Within r2SCAN meta-GGA, Pb5 Se6 Zn1 [C2/m] is found to have a calculated band gap of 1.0 eV.
Within r²SCAN+SOC, La2 O6 Sn1 Sr1 [R-3] (uniaxial strain ε = -1.5% along [11-20]) is found to have an elastic strain energy of 1.623 meV per atom and a uniaxial stress (tension positive) of -2.186 GPa.
Al1 Li1 Pd1 Ti1 [F-43m] was studied in vdW-DF-cx, where its average volume per atom equals 14 A^3/atom.
Within r2SCAN meta-GGA, Ge3 La1 Pt1 [I4mm] is found to have an average volume per atom of 20 A^3/atom.
AlGaN2 [R3m] (-1.6% biaxial strain in the (0001) plane) was studied in DFT (PBEsol), where its low-frequency dielectric constant equals 9.
Na2O [Pnma] was studied in optB88-vdW, where its calculated lowest direct band-gap energy E_dir equals 1.957 eV.
Within HSE06 hybrid DFT, Cu3 Hf1 S4 [I-42m] is found to have a calculated band gap of 0.0 eV.
Ag2 In1 Ti1 [P4mm] was studied in DFT-LDA, where its average volume per atom equals 17 A^3/atom.
Al2 B2 Ga1 P5 [Imm2] was studied in HSE12, where its calculated band gap equals 1.5 eV.
Within PET-OMAD-S (machine-learned potential), Al1 In1 P2 [Pmm2] is found to have a Debye temperature (elastic) of 359.4 K.
Cd1 Pb1 S2 Sn4 Te4 [Cm] was studied in r2SCAN meta-GGA, where its polycrystalline transverse sound velocity equals 1.395 km s⁻¹ and its Debye temperature (elastic) equals 145.5 K.
Within DFT (PBEsol), Hf1 K2 Nb1 O6 [Fm-3m] (remark: doubtful) is found to have a bulk resistivity at room temperature of 40 μΩ cm.
As measured, La1 O2 Rb1 (R-3m) has a volume of 19.82 Å³/atom (diffraction). Within PET-OMAD-S (machine-learned potential), La1 O2 Rb1 [R-3m] is found to have an average volume per atom of 19 A^3/atom.
When Cu2ZnSnSe4 (I-42m) is measured, the volume is 22.93 Å³/atom (diffraction). Within r2SCAN meta-GGA, kesterite Cu2ZnSnSe4 [I-4] is found to have an average volume per atom of 23 A^3/atom.
As2 Cs1 Li4 Rb1 [Pmm2] was studied in DFT (PBEsol) (remark: doubtful), where its hole eff. mass (directional harmonic avg.) equals 0.383 m0.
Within HSE06 hybrid DFT, F6 Rb2 Zr1 [Fm-3m] is found to have a theoretical density of 3.438 g/cm^3, an average nearest-neighbor distance of 2.268 Å, an a-axis length of 8.991 Å and an average distance from the F site to its first coordination shell of 2.005 Å.
Within DFT-LDA, Ge1 Ir1 Si1 Ti1 [Cmmm] (cell parameters taken from RuIrGeSi) is found to have a DOS near EF (about ±0.2 eV) of 0.709 states/eV per atom.
hcp Fe [P63/mmc] was studied in DFT-LDA, where its DOS near EF (about ±0.2 eV) equals 1.131 states/eV per atom and its mean magnitude of the group velocity on the Fermi surface equals 3.958 10⁵ m/s.
Within HSE06 hybrid DFT, In1 Sn1 [P4/mmm] (under 2 GPa) (remark: without LO-TO splitting) is found to have a maximum zone-center phonon frequency (no LO-TO splitting) of 91 1/cm.
Within DD-r²SCANH, Zr3GeO8 [C2/m] is found to have a calculated lowest direct band-gap energy E_dir of 4.691 eV.
Within PET-OMat-S (machine-learned potential), Cu2 Ru1 W1 [Amm2] is found to have a B0 of 218 GPa.
Within r2SCAN meta-GGA, InBP2 [R3m] (+2.4% uniaxial strain along [1-100], other dimensions held) is found to have a calculated lowest direct band-gap energy E_dir of 0.321 eV.
Al4 Ir5 Zn1 [P4/mmm] was studied in BEEF-vdW, where its DOS near EF (about ±0.2 eV) equals 0.136 states/eV per atom.
Ag2 Au1 Zn1 [I-4m2] was studied in DFT (PBEsol) (remark: without LO-TO splitting), where its maximum zone-center phonon frequency (no LO-TO splitting) equals 176 1/cm.
Within r²SCAN+D3(BJ)-ATM, F6 Fr1 Os1 [R-3m] is found to have a max. atomic spin moment ms of 1.674 μ_B.
Within SevenNet-l3i5 (machine-learned potential), Cd2 In1 N1 [R-3m] (remark: without LO-TO splitting) is found to have a maximum zone-center phonon frequency (no LO-TO splitting) of 307 1/cm.
Y4AsP2Se [P2/m] was studied in BEEF-vdW, where its formation energy from the elements equals -1.7 eV atom⁻¹.
C1 Hf5 Zr1 [Cm] was studied in PET-MAD-S 1.6 (machine-learned potential), where its average volume per atom equals 20 A^3/atom.
S2 Se2 Tl3 V1 [Fmm2] was studied in HSE06 hybrid DFT, where its E_mix (ref. Tl3VS4 and Tl3VSe4, both I-43m) equals -2.313 meV per atom.
Within DFT (PBEsol), Al1 Hg2 Li1 Se4 [I-4] (+1% biaxial strain parallel to (110)) (remark: without LO-TO splitting) is found to have a maximum zone-center phonon frequency (no LO-TO splitting) of 357 1/cm.
Ca1 F6 Si1 [Fm-3m] was studied in SevenNet-0 (machine-learned potential), where its B0 equals 61 GPa.
Ti6AuPd [Pm-3] was studied in EAM (force field), where its Voigt–Reuss–Hill shear modulus equals 17.45 GPa, its Young's modulus (Voigt–Reuss–Hill average) equals 49.71 GPa, its c11 equals 205.1 GPa, its c12 equals 62.32 GPa, its c44 equals 2.85 GPa and its VRH Poisson's ratio equals 0.425.